First-principles data

r2SCAN+D3(BJ) predicts that HfTiSnS₆ [R3̄] (+2.25% uniaxial strain along [11-20], other dimensions held) has a calculated smallest valence-to-conduction band gap at the same k-point of 0.945 eV.

r2SCAN-L gives C5H5FBrN [P21/m] a calculated smallest valence-to-conduction band gap at the same k-point of 2.493 eV.

HSE06+D3(BJ) gives NOFCl$_{2}$ [P2$_{1}$/c] a calculated bandgap of 3.30 eV.

rVV10 predicts that Sr$_{2}$TeI$_{2}$ [R$\bar{3}$m] has a Voigt–Reuss–Hill shear modulus of 9.91 GPa, a Young's modulus E in the Hill approximation of 25.42 GPa, a C11 of 37.80 GPa, a C12 of 11.43 GPa and a C13 of 13.01 GPa.

r2SCAN meta-GGA gives scrutinyite-type SnO$_{2}$ a mean atomic volume of 11.9 Å³ per atom. Experiment gives SnO2 (P42/mnm) a volume of 11.92 Å³/atom (diffraction).

GGA-PBEsol predicts that Pt$_{7}$Cr [I4/mmm] has a mean atomic volume of 14.7 Å³ per atom.

SevenNet-l3i5 (machine-learned potential) predicts that Fe2BC [P-6m2] has a K$_{0}$ of 344 GPa.

GGA-PBEsol gives SnNaScS$_{4}$ [Imma] an elastic Debye temperature θ$_{D}$ of 251.8 K.

GGA-PBEsol gives VTiMnO$_{4}$ [Cm] (+0.8% isotropic strain within the (010) plane) a magnetization M of 0.39 μB per atom.

GGA-PBEsol predicts that GaVMoC [P$\bar{3}$m1] has a ΔE$_{f}$ of -0.39 eV atom⁻¹.

GGA-PBEsol gives CuKCsBrCl$_{6}$ [P4/nmm] an electron band mass of 0.23 m_e.

rev-vdW-DF2 gives NTe [Cmcm] (initial space group P21/c) (remark: doubtful: two programs disagree under rev-vdW-DF2) a mean atomic volume of 18.8 Å³ per atom.